| compound | space group | method | computed least direct gap [eV] | computed band gap with spin-orbit coupling [eV] | expt. |
|---|---|---|---|---|---|
| β-PbO | Pbcm | HSE06 | 3.44 | 2.94 | band gap 2.7 eV (at an unstated temperature); PbO (P4/nmm): smallest direct gap 2.84 eV (300 K, optical absorption) |